First-principles data

MVS gives CuZn2GaTe4 [I-42m] (-1.6% biaxial strain in the (100) plane) a calculated Eg^dir of 2.064 eV. DD-RSH-CAM predicts that In5AlP4As2 [P3m1] (+1.6% biaxial strain in the (0001) plane) has a calculated Eg^dir of 1.187 eV. B1WC gives AlGaN2 [R3m] a calculated Eg^dir of 3.798 eV. HISS gives SrTlAlTeSe3 [Aem2] a calculated Eg^dir of 1.303 eV. LC-ωPBE gives YInS2 [P63/mmc] a calculated Eg^dir of 6.553 eV. AM05 gives Sr2CdO3 [Immm] a calculated Eg^dir of 2.166 eV. MS-B86bl gives Ga5AlN6 [Cmmm] (+2% biaxial strain in the (001) plane, other dimensions held) a calculated Eg^dir of 1.034 eV. GW (G0W0 from r2SCAN) gives wurtzite ZnTe (+3.38% shear strain between [0001] and [1-100]) a calculated Eg^dir of 2.477 eV. In experiments on ZnTe (P63mc), the band gap is 2.3 eV (nanostructure, micro-photoluminescence of single nanowires at room temperature).